Simulation summary

Q: What does HSE06 give for W3Cr (space group Cmmm)?
A: The calculated band gap is 0.00 eV.

Q: What does HSE06 give for La3ScS (space group Pm-3m)?
A: The calculated band gap is 0.00 eV.

Q: What does CAM-B3LYP+SOC give for BeZn3Se4 (space group R3m)?
A: The calculated band gap is 5.19 eV.

Task: estimate the PBEsol result for Ca2CdWO6 (space group R3).
Answer: calculated band gap 3.15 eV

Task: estimate the HSE06 result for CsSrP (space group P4/nmm).
Answer: calculated band gap 1.83 eV

Q: What does HSE06 give for Tl3VSe4 (space group I-43m)?
A: The calculated band gap is 2.46 eV.

Q: What does PBEsol give for Ga4AlInN4SbP (space group Cm)?
A: The calculated band gap is 0.00 eV.

Task: estimate the B1WC result for Sr2CdI6 (space group P-31m).
Answer: calculated band gap 3.52 eV

Task: estimate the AM05 result for NbRuO4 (space group Cmmm).
Answer: calculated band gap 0.00 eV

Q: What does AM05 give for MnRhBi (space group F-43m)?
A: The calculated band gap is 0.00 eV.

Q: What does HSE06 give for Sn2PtSSe5 (space group P3m1) (pressure: 4 GPa)?
A: The calculated band gap is 0.31 eV.

Task: estimate the GW (G0W0 from HSE06) result for Sc3In2GaN6 (space group P3m1).
Answer: calculated band gap 2.49 eV

Task: estimate the v2-sregTM result for magnesium germanium nitride (space group I-42d) (pressure: 6 GPa).
Answer: calculated band gap 3.09 eV
Experimentally, MgGeN2 (Pna21) has a band gap of 4.28 eV (film, optical transmittance).

Task: estimate the HSEsol result for GeSnO4 (space group Cmmm).
Answer: calculated band gap 2.82 eV

Task: estimate the DD-r2SCANH result for RbGaIn2Cl6 (space group R3) (same cell size and shape as RbScIn2Cl6).
Answer: calculated band gap 5.11 eV

Q: What does CAM-B3LYP+SOC give for CsAgPo (space group P4/nmm) (+1% (001) biaxial strain)?
A: The calculated band gap is 2.39 eV.

Task: estimate the SCAN result for MgCdZn4Se4STe (space group P1).
Answer: calculated band gap 1.89 eV

Q: What does evGW@r2SCAN give for B3PAsSb (space group P3m1)?
A: The calculated band gap is 1.18 eV.

Q: What does LDA give for Zr4AgZn (space group P4/mmm)?
A: The calculated band gap is 0.00 eV.

Q: What does HSE06 give for ordered chalcopyrite zinc tin phosphide (under uniaxial strain of +0.8% in the [001] direction)?
A: The calculated band gap is 1.64 eV.
As measured, unstrained ZnSnP2 (I-42d) has a band gap of 1.66 eV (298 K, direct).

Q: What does HSE06 give for Ra2LaSbO6 (space group R-3) (+1.5% uniaxial strain along [11-20])?
A: The calculated band gap is 5.52 eV.

Q: What does HSE06 give for RuB (space group P-6m2) (-2% biaxial strain in the (10-10) plane)?
A: The calculated band gap is 0.00 eV.

Q: What does LDA give for GeCu2O4 (space group C2/c) (under uniaxial strain of +2.4% in the [100] direction)?
A: The calculated band gap is 0.00 eV.

Task: estimate the mTASK result for h-BN (space group P63/mmc) (+1.2% uniaxial strain along [1-100]).
Answer: calculated band gap 6.20 eV
As measured, unstrained BN (hexagonal, P63/mmc) has a band gap of 6.4 eV (approximate).